{"formula": "Al₈As₇Sb", "sg": "P4̄m2", "xc": "HSE06", "computed smallest direct gap [eV]": 1.738}
{"formula": "Mg₃ZnO₄", "sg": "Pm3̄m", "case": "biaxially strained by +2% in the (001) plane", "xc": "HSE06", "computed smallest direct gap [eV]": 4.902}
{"formula": "SiP", "sg": "R3̄m", "case": "P = 1.5 GPa", "xc": "HSE06+D3(BJ)", "computed smallest direct gap [eV]": 2.473, "measured": "SiP (Cmc21) at ambient pressure: band gap 1.71 eV"}
{"formula": "CsAuMgTe2", "sg": "Cmme", "case": "-3% biaxial strain in the (010) plane", "xc": "RS-DDH", "computed smallest direct gap [eV]": 3.392}
{"formula": "Cs₃KSe₂", "sg": "P4̄m2", "case": "lattice fixed to that of Cs₃KS₂", "xc": "HSE06", "computed smallest direct gap [eV]": 2.863}
{"formula": "alpha-cristobalite SiO2", "sg": "P41212", "case": "+1% uniaxial strain along [001]", "xc": "HSEsol", "computed smallest direct gap [eV]": 7.372, "measured": "unstrained SiO2 (P42/mnm): optical gap 8.75 eV (single crystal, 290 K, optical absorption threshold)"}
{"formula": "LiCuSc₂Se₄", "sg": "I4̄2m", "case": "+5.4% [100]/[001] shear strain", "xc": "HSE06", "computed smallest direct gap [eV]": 2.628}
{"formula": "MgZrO₃", "sg": "R3̄", "xc": "r2SCAN", "computed smallest direct gap [eV]": 5.125}
{"formula": "Al₅N₂P₃", "sg": "Imm2", "case": "lattice fixed to that of Al₅N₂As₃", "xc": "GW (G0W0 from r2SCAN)", "computed smallest direct gap [eV]": 1.196}
{"formula": "TeO₂", "sg": "Fdd2", "xc": "HISS", "computed smallest direct gap [eV]": 5.783, "measured": "TeO2 (alpha-TeO2 (paratellurite), P41212): smallest direct gap 3.79 eV (powder, diffuse reflectance spectroscopy)"}
{"formula": "B2AsSb", "sg": "P-4m2", "case": "+1.5% shear strain between [100] and [001]", "xc": "GW (G0W0 from HSE06)", "computed smallest direct gap [eV]": 1.575}
{"formula": "InAl₂P₃", "sg": "Imm2", "case": "lattice fixed to that of InAl₂As₃", "xc": "PBE0", "computed smallest direct gap [eV]": 2.876}